Calculated properties

Compound & Space group & System & Method & Remark & Result & experimental value \\
\hline
SnPtGe & F-43m & - & DFT-PBEsol & - & density of states N(E) averaged over approximately EF ± 0.2 eV 0.386 states/eV per atom; average electron speed at the Fermi level 8.084 10⁵ m/s; polycrystalline shear modulus in the Voigt-Reuss-Hill approximation 17.42 GPa; Young's modulus (Voigt–Reuss–Hill average) 49.79 GPa; stiffness matrix element C11 150.0 GPa; stiffness matrix element C12 100.7 GPa & - \\
HfZrCO & P4/mmm & with the lattice vectors of HfZrCN & DFT (r2SCAN) & - & density of states N(E) averaged over approximately EF ± 0.2 eV 0.347 states/eV per atom; average electron speed at the Fermi level 7.748 10⁵ m/s & - \\
Sc3Ir2Ag & P4/mmm & - & DFT (LDA) & doubtful & density of states N(E) averaged over approximately EF ± 0.2 eV 0.454 states/eV per atom & - \\
CaCu2P4 & I4/mmm & - & vdW-DF3-opt1 & - & density of states N(E) averaged over approximately EF ± 0.2 eV 0.338 states/eV per atom & - \\
Sr2MnO3 & Immm & +1% strain applied along the [010] axis & r²SCAN+rVV10 & - & density of states N(E) averaged over approximately EF ± 0.2 eV 0.102 states/eV per atom; degree of spin polarisation around EF 4.46 %; highest spin moment of any atom 3.235 Bohr magnetons & - \\
Nb2WSi6 & C222 & - & DFT (r2SCAN) & - & density of states N(E) averaged over approximately EF ± 0.2 eV 0.278 states/eV per atom & - \\
Ca2Pd2Li & Immm & - & vdW-DF-cx & - & density of states N(E) averaged over approximately EF ± 0.2 eV 0.387 states/eV per atom & - \\
ordered CuS0.5Te0.5 & P-4m2 & - & DFT (r2SCAN) & - & density of states N(E) averaged over approximately EF ± 0.2 eV 0.583 states/eV per atom; average electron speed at the Fermi level 4.939 10⁵ m/s & - \\
ScIr2Ga & Fm-3m & +2% biaxial strain in the (110) plane & hybrid DFT (HSE06) & - & density of states N(E) averaged over approximately EF ± 0.2 eV 0.074 states/eV per atom; strain-induced change in total energy 14.42 meV per atom; direction-averaged in-plane stress σip (positive for tension) 7.476 GPa & - \\
ZrTe2 & R-3m & - & r²SCAN+D3(BJ) & - & density of states N(E) averaged over approximately EF ± 0.2 eV 0.217 states/eV per atom; average electron speed at the Fermi level 4.305 10⁵ m/s & - \\
Sc2Te & I4/mmm & +3% (001) biaxial strain & DFT (r2SCAN) & - & density of states N(E) averaged over approximately EF ± 0.2 eV 1.037 states/eV per atom; strain-induced change in total energy 14.93 meV per atom; direction-averaged in-plane stress σip (positive for tension) 3.203 GPa & - \\
ZrZn2Ga & Fm-3m & - & WC & - & density of states N(E) averaged over approximately EF ± 0.2 eV 0.583 states/eV per atom; average electron speed at the Fermi level 6.250 10⁵ m/s & - \\
V2IrC & R3m & -0.5% strain applied along the [11-20] axis & hybrid DFT (HSE06) & - & density of states N(E) averaged over approximately EF ± 0.2 eV 0.244 states/eV per atom; average electron speed at the Fermi level 5.104 10⁵ m/s; strain-induced change in total energy 0.415 meV per atom; axial stress under uniaxial loading (tensile positive) -2.396 GPa & - \\
V2CSn MAX phase & - & - & DFT (LDA) & - & density of states N(E) averaged over approximately EF ± 0.2 eV 0.736 states/eV per atom & - \\
TiCuAl3 & I4mm & - & DFT (r2SCAN) & doubtful: the average over energy may be far from the value at the Fermi level itself, and can even change the other way & density of states N(E) averaged over approximately EF ± 0.2 eV 0.321 states/eV per atom & - \\
AuPd2Sn2Sb & R-3m & - & HSEsol & doubtful & density of states N(E) averaged over approximately EF ± 0.2 eV 0.363 states/eV per atom & - \\
FeV2S6 & C2/m & - & rVV10 & - & density of states N(E) averaged over approximately EF ± 0.2 eV 0.434 states/eV per atom & - \\
CdAl4N4Te & R3m & - & hybrid DFT (HSE06) & - & density of states N(E) averaged over approximately EF ± 0.2 eV 0.112 states/eV per atom & - \\
Zr4IrGa & I422 & - & MS-PBEl & - & density of states N(E) averaged over approximately EF ± 0.2 eV 0.905 states/eV per atom & - \\
CaLa2Te3 & P-3m1 & +5.4% shear strain between [0001] and [1-100] & DFT (LDA) & - & density of states N(E) averaged over approximately EF ± 0.2 eV 0.480 states/eV per atom; strain-induced change in total energy 14.56 meV per atom; τ 2.789 GPa & - \\
TiAg2Sb & P4/mmm & - & DFT (r2SCAN) & - & density of states N(E) averaged over approximately EF ± 0.2 eV 0.564 states/eV per atom; average electron speed at the Fermi level 3.924 10⁵ m/s; directionally averaged bare plasma frequency 3.680 eV; intraband plasma frequency ωp (E ∥ ab) 4.208 eV; Drude ħω_p (c-axis component) 2.284 eV; (ρλ)_avg over directions 15.72 10⁻¹⁶ Ω m² & - \\
TaIrRhNi & Pmmm & with the lattice vectors of HfIrRhNi & DFT (LDA) & - & density of states N(E) averaged over approximately EF ± 0.2 eV 0.813 states/eV per atom; average electron speed at the Fermi level 2.864 10⁵ m/s; highest spin moment of any atom 0.000 Bohr magnetons & - \\
BiFeO3 & Pm & - & AM05 & not the ground state & density of states N(E) averaged over approximately EF ± 0.2 eV 0.250 states/eV per atom; degree of spin polarisation around EF -30.72 %; highest spin moment of any atom 3.837 Bohr magnetons & BiFeO3 (R3c): ordered moment = 3.9 μB (for Fe, give or take 0.2, including the spin that spreads onto neighbouring oxygen, at 5 K, by inelastic neutron scattering, on a single crystal) \\
Nb2Ta2GeSi & P4mm & - & DFT-PBEsol & - & density of states N(E) averaged over approximately EF ± 0.2 eV 0.530 states/eV per atom & - \\
Lu2InSe & R-3m & - & DFT-PBEsol & - & density of states N(E) averaged over approximately EF ± 0.2 eV 0.446 states/eV per atom; average electron speed at the Fermi level 5.071 10⁵ m/s; polycrystalline shear modulus in the Voigt-Reuss-Hill approximation 36.42 GPa; Young's modulus (Voigt–Reuss–Hill average) 93.88 GPa; stiffness matrix element C11 119.3 GPa; stiffness matrix element C12 33.90 GPa & - \\
Fe3Ge & Fm-3m & [111] axis strained by +2.4%, remaining dimensions unchanged & WC & - & density of states N(E) averaged over approximately EF ± 0.2 eV 0.851 states/eV per atom; average electron speed at the Fermi level 3.355 10⁵ m/s; degree of spin polarisation around EF -32.85 %; highest spin moment of any atom 2.546 Bohr magnetons & unstrained Fe3Ge (Pm-3m): ordered moment = 2.2 μB (for Fe, magnetization and Mossbauer spectroscopy) \\
Co4Ni & Immm & - & r²SCAN+rVV10 & - & density of states N(E) averaged over approximately EF ± 0.2 eV 0.861 states/eV per atom; degree of spin polarisation around EF -68.20 %; highest spin moment of any atom 1.959 Bohr magnetons & - \\
WPdNi4 & F-43m & - & DFT (LDA) & - & density of states N(E) averaged over approximately EF ± 0.2 eV 0.784 states/eV per atom & - \\
Mn2AlB2 MAB phase & - & -2% strain applied along the [100] axis & DFT-PBEsol & - & density of states N(E) averaged over approximately EF ± 0.2 eV 0.524 states/eV per atom; degree of spin polarisation around EF 27.02 %; highest spin moment of any atom 0.404 Bohr magnetons; strain-induced change in total energy 4.122 meV per atom; axial stress under uniaxial loading (tensile positive) -7.406 GPa & unstrained Mn2AlB2 (Cmmm): ordered moment = 0.71 μB (for Mn, 1.6 K, neutron powder diffraction) \\
Ta2Si & I4/mcm & -1.2% (110) biaxial strain & hybrid DFT (HSE06) & - & density of states N(E) averaged over approximately EF ± 0.2 eV 0.378 states/eV per atom; strain-induced change in total energy 6.435 meV per atom; direction-averaged in-plane stress σip (positive for tension) -5.686 GPa & - \\
TaNb2VN4 & Pmm2 & - & optB88-vdW & - & density of states N(E) averaged over approximately EF ± 0.2 eV 0.099 states/eV per atom & - \\
1T-TaSe2 & P-3m1 & -1.6% strain applied along the [11-20] axis & rVV10 & - & density of states N(E) averaged over approximately EF ± 0.2 eV 0.536 states/eV per atom; average electron speed at the Fermi level 5.115 10⁵ m/s; strain-induced change in total energy 2.181 meV per atom; axial stress under uniaxial loading (tensile positive) -1.943 GPa & - \\